## InGa2P2Sb in Imm2
PET-OMat-S (machine-learned potential) results
V/N: 25 A^3/atom

## simple cubic bismuth
PBE results
V/N: 35 A^3/atom
experiment: Bi (R-3m): volume 35.07 Å³/atom (78 K, diffraction)

## MoLi7 in Fm-3m
PET-OMat-S (machine-learned potential) results
V/N: 18 A^3/atom

## InBiS2 in P-6m2
PBEsol results
V/N: 28 A^3/atom

## ordered Mo0.5W0.5S2 in P-6m2, -1% biaxial strain in the (0001) plane
GFN1-xTB (tight binding) results
remark: doubtful: it relaxed to a cell whose proportions differ from the given one's by over 8%
V/N: 17 A^3/atom

## WNbS4 in P-6m2
LDA results
V/N: 18 A^3/atom

## Ni2PI in Pmn2_1
SevenNet-l3i5 (machine-learned potential) results
V/N: 18 A^3/atom

## WVC2 in Pmm2
r²SCAN results
V/N: 10 A^3/atom

## vanadium sesquioxide in R-3m
PBE results
V/N: 18 A^3/atom
experiment: V2O3 (R-3c): volume 9.88 Å³/atom (diffraction)

## AgAu3C8 in Amm2
rev-vdW-DF2 results
V/N: 13 A^3/atom

## coesite (silica) in C2/c
PBEsol results
V/N: 12 A^3/atom
experiment: volume 11.38 Å³/atom (diffraction)

## LaYAl2O6 in I-42m, +1.6% uniaxial strain along [100]
SevenNet-0+D3(BJ) (machine-learned potential) results
V/N: 11 A^3/atom

## NaSrSn2O6 in Cmmm
LDA results
V/N: 13 A^3/atom

## HfW2TiSi4 in Pm, -0.5% biaxial strain in the (001) plane
SevenNet-0 (machine-learned potential) results
V/N: 15 A^3/atom

## TaW3Si8 in C2/m
PBE results
V/N: 14 A^3/atom

## ordered W0.5Mo0.5O3 in P4/n, +2% uniaxial strain along [100]
PBEsol results
V/N: 14 A^3/atom